Calculations on tetragonal AlAs$_2$Ga$_2$P (I-4m2) (-3.6% biaxial strain parallel to (100), zero out-of-plane strain) with GGA-PBEsol yield a lowest q = 0 optical phonon frequency ν$_{opt}$ (minus sign if imaginary) of 69.62 cm⁻¹. Calculations on Zr5CuPb3 (P63/mcm) with r²SCAN yield a calculated bandgap of 0.0 eV. With GGA-PBE, we obtain for HfSiC2 (P63mc) (remark: doubtful: it includes the strain energy of another functional's geometry) a heat of formation of 0.0 eV atom⁻¹. With HSE06@PBE, we obtain for a sheet of SnCdSe2 (on the lattice of SnHgSe2) a calculated E$_g$ (direct) of 2.589 eV. With EAM (force field), we obtain for orthorhombic Co$_2$Fe$_3$Ni$_7$ (Pmm2) (+3.6% biaxial strain parallel to (001), zero out-of-plane strain) an elastic strain energy of 26.93 meV atom⁻¹ and a mean biaxial stress (tension positive) of 9.703 GPa. With GGA-PBE, we obtain for trigonal O$_3$TiY (P3m1) (under an applied pressure of 5 GPa) an a-axis lattice constant of 3.468 Å, a c of 5.599 Å, a theoretical density of 5.261 g/cm³ and a mean NN distance of 2.117 Å. With PET-OMAD-S (machine-learned potential), we obtain for zinc-blende GaSb (F-43m) an atomic volume of 29 Å³ per atom. When unstrained KYS2 (R-3m) is measured, the volume is 25.54 Å³/atom (293 K, diffraction). Calculations on KYS2 (R-3m) (-3% biaxial strain in the (0001) plane) with PET-OMat-S (machine-learned potential) yield an atomic volume of 25 Å³ per atom. Calculations on orthorhombic ordered ZnS$_{0.2}$Se$_{0.4}$Te$_{0.4}$ (Imm2) (uniaxial strain ∥ [100]: -1.6%) with CHGNet 0.3.0 (machine-learned potential) yield an atomic volume of 25 Å³ per atom. Calculations on rhombohedral CSiTaZr (R3m) (under an applied pressure of 4 GPa) with GGA-PBE yield a density of states N(E) averaged over approximately E$_F$ ± 0.2 eV of 0.630 states/eV per atom and a mean Fermi velocity ⟨v$_F$⟩ of 4.140 10⁵ m/s. With r²SCAN, we obtain for orthorhombic MoNbW (Fmm2) a density of states N(E) averaged over approximately E$_F$ ± 0.2 eV of 0.450 states/eV per atom and a mean Fermi velocity ⟨v$_F$⟩ of 8.414 10⁵ m/s. When Ni (Fm-3m) is measured, the bulk modulus is 177.3 GPa (soft). With GGA-PBEsol, we obtain for hcp nickel (P6$_3$/mmc) a compression modulus of 226 GPa.